crystal	symmetry	theory	shear modulus [GPa]	Young's modulus [GPa]	measured
LaB2C2	P4/mbm	r²SCAN	120	292	-
CuAl2	Cmce	r2SCAN+rVV10	70	172	CuAl2 (I4/mcm): shear modulus 41.4 GPa (4.2 K, ultrasonic pulse-echo), Young's modulus 110 GPa
TaNb5InSb	Cmmm, #65	r²SCAN	45	125	-
Mg2InH2	I4/mmm, #139	GGA-PBEsol	27	69	-
ScGeO	P4/nmm	r²SCAN	51	131	-
perovskite zinc metagermanate	Pnma, #62	r²SCAN	117	302	-
BaAu2S2	I4_1/amd, #141	r2SCAN+rVV10	11	30	-
Na2MgMnF6	Pna21	r2SCAN+U	36	93	-
In3Ge(PF6)3ClF	P1, #1	r²SCAN	3	9	-
ZnAl5As6	P31m, #157	r²SCAN	29	76	-
Ti2B2C	R-3m, #166	r²SCAN	236	541	-
chalcopyrite-type CuPN2	-	r²SCAN	108	279	-